Simulation summary

rocksalt ScAs, +1% biaxial strain in the (001) plane / DFT (PBE) / DOS near EF (about ±0.2 eV) 0.135 states/eV per atom / strain-induced change in total energy 2.539 meV atom⁻¹ / average in-plane stress (tensile positive) 1.990 GPa
FeCo2Pt2 (I4/mmm) / DFT (PBE) / DOS near EF (about ±0.2 eV) 0.911 states/eV per atom / spin polarization near EF -54.98 % / maximum atom-resolved spin moment 2.739 μ_B
AgHgH3 (Pm-3m) / r2SCAN meta-GGA / DOS near EF (about ±0.2 eV) 0.155 states/eV per atom
ScCo2Si2 (I4/mmm) / DFT (PBEsol) / DOS near EF (about ±0.2 eV) 0.509 states/eV per atom / orientationally averaged unscreened plasma frequency 3.968 eV / Drude plasma frequency for light polarized in the basal plane 3.396 eV / unscreened plasma frequency along c 4.916 eV / orientation-averaged ρλ product 13.69 10⁻¹⁶ Ω m² / in-plane ρ0 × λ (⊥ c) 16.63 10⁻¹⁶ Ω m²
MoReSe4 (P-6m2), on the lattice of MoReS4 / PW91 / DOS near EF (about ±0.2 eV) 0.458 states/eV per atom
NiAs-type CrSb / DFT-LDA / DOS near EF (about ±0.2 eV) 0.582 states/eV per atom / mean Fermi velocity ⟨vF⟩ 4.557 10⁵ m/s / spin polarization near EF 29.39 % / maximum atom-resolved spin moment 2.986 μ_B; vs expt.: ordered moment 3.2 μB (for Cr, give or take 0.4, at 25 K, by polarised neutron diffraction, on a single crystal)
PtCo3SiS2 (R-3m) / DFT (PBEsol) / DOS near EF (about ±0.2 eV) 0.806 states/eV per atom / spin polarization near EF 1.02 % / maximum atom-resolved spin moment 0.690 μ_B
L10 ZnPd, on the lattice of FePd / r2SCAN meta-GGA / DOS near EF (about ±0.2 eV) 0.261 states/eV per atom / mean Fermi velocity ⟨vF⟩ 10.33 10⁵ m/s